ordered In₀.₅Al₀.₅P₀.₂₅As₀.₇₅ [R3m] | PBEsol | volume per atom: 24.7 Å³/atom
SnSr₂O₂SeS [Cm] | PET-OMAD-S (machine-learned potential) | volume per atom: 20.4 Å³/atom
MgGeAs₂ [Pna2₁] | PET-MAD-S 1.6 (machine-learned potential) | volume per atom: 24.9 Å³/atom
ordered Ga₀.₂₅Al₀.₇₅N [R3m] | r2SCAN | volume per atom: 10.7 Å³/atom
Mg₃Se₂Te [Imm2] | LDA | volume per atom: 27.4 Å³/atom
KLi2VSe4 [I-42m] | HSE06 | volume per atom: 26.0 Å³/atom
CdMg₅Te₆ [P31m] | PET-OMAD-S (machine-learned potential) | volume per atom: 33.5 Å³/atom
B2 PdCu [Pm-3m], -1% biaxial strain in the (111) plane | PET-OMAD-S (machine-learned potential) | volume per atom: 12.8 Å³/atom [experiment: unstrained PdCu (Pm-3m): volume = 13.34 Å³/atom (diffraction)]
AlTi₂C [R3̄m], -0.5% biaxial strain in the (11-20) plane | PBEsol | volume per atom: 13.6 Å³/atom
InCsTe₂ [I4̄m2] | PET-OMat-S (machine-learned potential) | volume per atom: 42.0 Å³/atom [experiment: InCsTe2 (C2/c): volume = 42.56 Å³/atom (293 K, diffraction)]
B2AsP [P-4m2] | PET-OMAD-S (machine-learned potential) | volume per atom: 12.6 Å³/atom
GaAsS4 [I-4], at 4.5 GPa | PBEsol | volume per atom: 19.9 Å³/atom
Pd4InGa3Sn4 [P-43m] | PBEsol | volume per atom: 20.3 Å³/atom
Ga₅CuZr [P4/mmm] | r2SCAN | volume per atom: 16.7 Å³/atom
Al₄BAs₃P₂ [R3m] | PET-OMat-S (machine-learned potential) | volume per atom: 20.6 Å³/atom
Y2O2BrI [P4mm] | r²SCAN+D3(BJ)-ATM | volume per atom: 22.1 Å³/atom